First-principles data

Within GLLB-SC, monoclinic AlGaO3 is found to have a calculated Eg^dir of 5.727 eV. When AlGaO3 (alloy, R-3c) is measured, the band gap is 6.45 eV (film, XPS energy-loss onset). Within PBEsol, a thin film exposing the (100) face of HfO2 (hafnium oxide) (t ≈ 8 Å, outermost O atoms replaced with Se) is found to have a calculated Eg^dir of 0.772 eV. Within HSEsol, beta-tin nitride (space group No. 176) is found to have a calculated Eg^dir of 1.297 eV. Experimentally, Sn3N4 (Fd-3m) has a band gap of 1.6 eV (powder, soft X-ray absorption and emission spectroscopy). A 2D sheet of CdI2-type magnesium bromide (thickness of 4 layers) was studied in PBE, where its calculated Eg^dir equals 4.584 eV. As measured, bulk MgBr2 (P-3m1) has a band gap of 8.2 eV. Within r2SCAN+D3(BJ), the (1 0 0) surface plane of tetragonal double perovskite Sr2GaSbO6 (11.0 Å thick film) is found to have a calculated Eg^dir of 1.594 eV. The (11-20) surface of CuPt-ordered GaAlAs2 (space group R3m) (6.0 Å film) was studied in r2SCAN, where its calculated Eg^dir equals 0.732 eV. The (1 0 0) surface plane of Hg5S2Se2Te (space group No. 44) (4.3 Å thick film) was studied in PBEsol, where its calculated Eg^dir equals 0.862 eV. In2Ga2AlP5 (space group No. 160) was studied in r2SCAN, where its calculated Eg^dir equals 1.183 eV. A 2D sheet of 3R-tungsten disulfide (space group No. 160) (thickness of 2 layers) was studied in LDA, where its calculated Eg^dir equals 1.837 eV. Experiment gives bulk WS2 (3R, R3m) a smallest direct gap of 2.06 eV (77 K, A exciton transition energy, exciton binding not added). The (0 1 0) surface plane of BAlN2 (space group No. 31) (20.2 Å thick film) was studied in r2SCAN (remark: doubtful: the gap is so narrow that the bands may be crossed or inverted), where its calculated Eg^dir equals 0.305 eV. Within HSE03, α-PtO2 (space group P-3m1) is found to have a calculated Eg^dir of 3.260 eV. A 2D sheet of 2H-tin disulfide (1-layer slab) was studied in r2SCAN+rVV10, where its calculated Eg^dir equals 2.214 eV. Experiment gives bulk SnS2 (P-3m1) a smallest direct gap of 2.88 eV (optical measurement). The (11-20) surface plane of GaAlNAs (space group No. 160) (5.3 Å thick film) was studied in PBE, where its calculated Eg^dir equals 0.566 eV. The (1 0 0) surface plane of BaCdSbF (space group No. 129) (4.6 Å thick film) was studied in HSE06@PBE, where its calculated Eg^dir equals 1.198 eV. The (001) surface of Pb2P2S7 (space group C2) (21.8 Å film) was studied in HSE06@PBE, where its calculated Eg^dir equals 2.948 eV. Within r2SCAN, NaBiS2 (sodium bismuth sulfide) (space group No. 43) is found to have a calculated Eg^dir of 1.183 eV. Experiment gives NaBiS2 (alloy, Fm-3m) a band gap of 1.4 eV (nanostructure, optical absorption). A 2D sheet of As2Te3 (arsenic telluride) (space group No. 12) (1-layer slab) was studied in HSE06@PBE, where its calculated Eg^dir equals 1.228 eV. When bulk As2Te3 (alpha, monoclinic, C2/m) is measured, the band gap is 0.46 eV. SiO2 (silica) (space group No. 9) was studied in WC, where its calculated Eg^dir equals 5.820 eV. As measured, SiO2 (P42/mnm) has an optical gap of 8.75 eV (single crystal, 290 K, optical absorption threshold). OsSnS (space group Pmn21) was studied in PBE0@PBE, where its calculated Eg^dir equals 2.200 eV. The (1 0 0) surface plane of CdHgZnTe3 (space group No. 44) (9.0 Å thick film) was studied in PBEsol, where its calculated Eg^dir equals 1.138 eV. Zn2As3I (space group No. 15) was studied in HSE06@PBE, where its calculated Eg^dir equals 1.899 eV. The (1 1 0) surface plane of vacancy-ordered double perovskite cesium hexabromoplatinate (space group No. 225) (7.5 Å thick film) was studied in r2SCAN+D3(BJ)-ATM, where its calculated Eg^dir equals 1.869 eV. Measurements on bulk Cs2PtBr6 (Fm-3m) find an optical gap of 1.88 eV (powder). Within HSE06, the (1 1 0) surface plane of pyrite-type zinc diselenide (6.7 Å thick film) is found to have a calculated Eg^dir of 1.665 eV. The (11-20) surface plane of α-lithium aluminate (space group No. 166) (8.5 Å thick film) was studied in r2SCAN, where its calculated Eg^dir equals 4.189 eV.